Computed values

We ran WC on the ruthenium tungsten oxide RuWO5 (Amm2) (+1.5% (100) biaxial strain, out-of-plane dimension fixed) and found that its total DOS at the Fermi energy is 0.230 states/eV per atom.
We ran HSE06@PBE on the gallium aluminum arsenide GaAlAs2 (P3m1) (ε_biax = +4.5% in the (0001) plane) and found that its theoretical band gap Eg is 0.7 eV.
When MnCoS (F-43m) (at 1.5 GPa) is calculated with DFT-PBEsol, the atomic volume is 13 Å³ per atom.
We ran DFT-PBE on the molybdenum boride Mo3B (Cmcm) and found that its D(E) averaged from about 0.2 eV below to about 0.2 eV above EF is 0.671 states/eV per atom, its Voigt–Reuss–Hill shear modulus is 114.0 GPa, its VRH Young's modulus is 300.0 GPa, its Hill-averaged Poisson ratio is 0.316, its polycrystalline longitudinal sound velocity is 6.737 km/s and its polycrystalline transverse sound velocity is 3.491 km/s.
We ran MACE-MPA-0 (machine-learned potential) on the magnesium cadmium antimonide Mg14CdSb (P-6m2) and found that its atomic volume is 23 Å³ per atom.
We ran DFT-PBE on the scandium gallium nitride Sc3Ga2N5 (I4/mmm) (ε_biax = +1.2% in the (001) plane) and found that its strain energy Es is 3.176 meV/atom and its mean in-plane stress σ∥ (positive = tensile) is 3.781 GPa.
When Hf4Nb (P-3m1) is calculated with DFT (LDA), the a is 3.137 Å, the lattice parameter c is 23.80 Å, the crystal density is 13.21 g/cm^3, the mean nearest-neighbour (NN) spacing is 2.950 Å, the shortest Nb–X distance (X in the first shell) is 2.677 Å and the d_max from Nb to its first coordination shell is 3.137 Å.
We ran DFT-PBE on cubic BaCl2 (Fm-3m) (+1.5% uniaxial strain along [001]) and found that its total (electronic + ionic) dielectric constant is 9. Experimentally, unstrained BaCl2 (Pnma) has a static permittivity of 11 (anhydrous).
We ran MACE-MPA-0 (machine-learned potential) on stannite Cu2HgSiTe4 (I-42m) (-0.75% uniaxial strain along [110]) and found that its atomic volume is 29 Å³ per atom.
We ran MACE-MPA-0 (machine-learned potential) on MgZnGe2O6 (R3) (+2.4% uniaxial strain along [11-20]) and found that its strain energy Es is 4.462 meV/atom and its longitudinal stress in uniaxial tension (+) or compression (−) is 5.841 GPa.
We ran DFT-PBE on the lanthanum lutetium aluminum oxide LaLuAl2O6 (I-42m) (ε_biax = +1% in the (001) plane) and found that its atomic volume is 11 Å³ per atom.
We ran DFT (LDA) on CrFePtPd intermetallic (Pmm2) ([001]–[010] shear strain: +3.38%) and found that its total magnetic moment per atom is 0.0 μB per atom.
When PbSi5C6 (P3m1) is calculated with DFT-PBE, the E_form is 0.2 eV per atom.
We ran GLLB-SC on the lead zinc fluoride Pb2ZnF6 (Immm) and found that its CBM effective mass is 0.70 m₀.
We ran PET-OMat-S (machine-learned potential) on the cadmium zinc sulfide CdZnS2 (P-4m2) and found that its atomic volume is 23 Å³ per atom.
We ran PET-OMAD-S (machine-learned potential) on fluorite-type PbF2 (ε_biax = -1.5% in the (111) plane) and found that its atomic volume is 17 Å³ per atom. Experiment gives unstrained PbF2 (Fm-3m) a volume of 18.02 Å³/atom (diffraction).